First-principles data

Crystal	Symmetry	Case	Theory	Result	lab value
Cd1 Hg1 S2	R3m	-	PBE+D3(BJ)	calculated band gap 0.2 eV	-
Ge1 O4 Si1	Cmmm	-	RPBE+U	volume 9 Å³ per atom	-
MgZnO2	P-6m2	-0.8% uniaxial strain along [0001]	HSE06@PBE	calculated band gap 3.0 eV	MgZnO2 (alloy, P63mc): band gap = 4.5 eV (film)
Al2 S1 Se1	-	freestanding sheet, lattice parameters set to Ga2SeS values	PBEsol	mean distance to the nearest neighbour 2.390 Å; height between the outermost atoms 4.798 Å; mean distance from the Al site to its 4 nearest neighbours 2.436 Å	-